Calculated properties

When a neutral selenium vacancy (V$_{\mathrm{Se}}$) (6-fold site) in Ni$_6$MnSe$_8$ (nickel manganese selenide) (Fm-3m, cubic) (30-atom simulation cell) is calculated with PBE, the density of electronic states g(E) within roughly 0.4 eV on either side of the Fermi level is 0.772 states/eV per atom, the spin polarization ratio near the Fermi energy is 1.82 % and the maximum spin magnetic moment on a single atom is 2.809 μ_B.
When the (001) surface of CsI3 (Pnma) (15.1 Å film) is calculated with PBEsol, the E$_{vac}$ − E$_{CBM}$ is 4.01 eV.
When oxygen-site chlorine (Cl$_{\mathrm{O}}$) (next to 3 Mg and 1 Zn) in ordered Mg$_{0.5}$Zn$_{0.5}$O (P3m1, trigonal) (1 out of 16) is calculated with rSCAN, the calculated largest E$_g$ near the Fermi energy is 1.765 eV and the calculated ε(lowest unoccupied) − ε(highest occupied) is 0.000 eV. As measured, Mg0.5Zn0.5O (alloy) has a band gap of 4.5 eV (film).
We ran PBEsol on a (110) film of NiAl (about 8 Å thick, with Fe for the outermost Al) and found that its net magnetization is 0.90 μB/atom.
We ran PBE on the (110) facet of 3C-gallium phosphide (t$_{film}$ = 9.7 Å) and found that its E$_{vac}$ − E$_{CBM}$ is 4.28 eV. Experimentally, it has an electron affinity of 3.45 eV (single crystal, (110) face, cleaved surface, approximate preliminary value, photoemission).
When a neutral arsenic vacancy (V$_{\mathrm{As}}$) (site 5 of 5) in ordered Ga$_{0.8}$Al$_{0.2}$As (Cm, monoclinic) (supercell size: 30 atoms, reference: pure elements) is calculated with LDA, the energy of formation is 3.47 eV.
When the (100) facet of Si$_2$CGe (Pmn2$_1$, orthorhombic) (t$_{film}$ = 8.4 Å) is calculated with PBE (remark: doubtful: it includes the strain energy of another functional's geometry), the specific surface energy is 1.02 J/m^2.
When Mn$_3$ZnS$_4$ (manganese zinc sulfide) (Pm-3m, cubic) is calculated with PET-OMat-S (machine-learned potential), the bulk modulus is 45 GPa.
We ran PBEsol on a film, in (001) orientation, of hafnium carbide (HfC) (thickness ~12 Å, Nb replacing the outermost Hf atoms) and found that its density of electronic states g(E) within roughly 0.2 eV on either side of the Fermi level is 0.177 states/eV per atom.
We ran MACE-MPA-0 (machine-learned potential) on a neutral hydrogen interstitial (H$_{\mathrm{i}}$) in Ge$_4$SnSiN$_8$ (R3m, rhombohedral) (supercell size: 28 atoms, reference: pure elements) and found that its energy of formation is 0.73 eV.
We ran r2SCAN on LaRu$_2$P$_2$ (lanthanum ruthenium phosphide) (I4/mmm, tetragonal) and found that its density of electronic states g(E) within roughly 0.2 eV on either side of the Fermi level is 0.452 states/eV per atom.
We ran PBE on the (100) facet of Zn$_3$STe$_2$ (I-4m2, tetragonal) (t$_{film}$ = 4.2 Å) and found that its E$_{vac}$ − E$_{VBM}$ is 5.25 eV.
When Be$_2$Cd$_2$HgTe$_5$ (beryllium cadmium mercury telluride) (R3m, rhombohedral) is calculated with PET-OMAD-S (machine-learned potential), the elastic constant C$_{44}$ is 15.69 GPa.
We ran WC on niobium-site lead (Pb$_{\mathrm{Nb}}$) (site 5 of 5) in ordered Ta$_{0.375}$Nb$_{0.625}$N (Pm, monoclinic) (with 20% lead) and found that its density of electronic states g(E) within roughly 0.4 eV on either side of the Fermi level is 0.265 states/eV per atom.
When Ba2YScSe5 (Cmc21) is calculated with LDA, the calculated energy gap is 1.38 eV.
We ran PBEsol on the (11-20) surface of NiAl7 (P-6m2) (7.1 Å film) and found that its specific surface energy is 1.16 J/m^2.
When a sheet of TlGaTeS (R3m) (1 layer) is calculated with PBE+D3(BJ), the average distance from each atom to its closest neighbor is 2.604 Å, the z$_{max}$ − z$_{min}$ of the atomic positions is 5.269 Å and the a-axis lattice constant is 3.957 Å.
We ran PBE+D3(BJ) on the (11-20) facet of lithium indium telluride (LiInTe$_2$) (P3m1, trigonal) (t$_{film}$ = 9.0 Å) and found that its E$_{vac}$ − E$_{VBM}$ is 5.52 eV.
We ran PBE on sodium-site cadmium (Cd$_{\mathrm{Na}}$) in ordered Na$_{0.25}$Li$_{1.75}$O (P-43m, cubic) (1 out of 4) and found that its total magnetization of the cell is 0.998 μ_B and its maximum spin magnetic moment on a single atom is 0.172 μ_B.
We ran PET-OMat-S (machine-learned potential) on RuCuAl$_4$ intermetallic (R-3m, rhombohedral) and found that its formation energy is -0.26 eV per atom.
We ran PBE on zinc metatitanate (ZnTiO$_3$) (C2/m, monoclinic) and found that its formation energy is -2.33 eV per atom. As measured, ZnTiO3 (R-3) has a formation enthalpy of -309.1 kcal/mol (298 K).
When a neutral ruthenium vacancy (V$_{\mathrm{Ru}}$) (site 1 of 5) in Ru$_5$Pt$_3$ intermetallic (Pmm2, orthorhombic) (32-atom simulation cell) is calculated with PBE, the density of electronic states g(E) within roughly 0.4 eV on either side of the Fermi level is 1.202 states/eV per atom.
We ran r2SCAN on the (010) surface of WRuO4 (Cmmm) (10.2 Å film) and found that its calculated energy gap is 0.00 eV.
When the (110) surface of Heusler ZrCu2Al (Fm-3m) (6.6 Å film) is calculated with EAM (force field), the specific surface energy is 1.66 J/m^2.
When the (111) facet of delta′-LiAl$_3$ (t$_{film}$ = 4.6 Å) is calculated with MACE-MPA-0 (machine-learned potential), the specific surface energy is 0.65 J/m^2.
When SiGe$_4$C (Cm, monoclinic) is calculated with r2SCAN, the V/N is 18.9 Å³ per atom.
We ran PBE on the (0001) facet of Sr$_3$CrN$_3$ (strontium chromium nitride) (P6$_3$/m, hexagonal) (t$_{film}$ = 5.3 Å) (remark: doubtful) and found that its specific surface energy is 0.58 J/m^2.
When the (001) facet of MoSi2-type Hf$_2$Cu (I4/mmm, tetragonal) (t$_{film}$ = 11.2 Å) is calculated with PBEsol, the work function is 4.05 eV.
We ran PBEsol on spinel MnIn$_2$O$_4$ and found that its maximum spin magnetic moment on a single atom is 4.375 μ_B.
When L21 NbRu$_2$Al is calculated with r2SCAN, the a-axis lattice constant is 6.156 Å. In the lab, NbRu2Al (Fm-3m) shows a = 6.135 Å (diffraction).
We ran r2SCAN on rhodium-site iridium (Ir$_{\mathrm{Rh}}$) in Ru$_5$Rh$_2$ intermetallic (C2/m, monoclinic) (1 out of 10) and found that its density of electronic states g(E) within roughly 0.4 eV on either side of the Fermi level is 1.021 states/eV per atom.
When Na$_2$Ba$_6$BiSbO$_{12}$ (R-3, rhombohedral) is calculated with LDA, the formation energy is -2.52 eV per atom.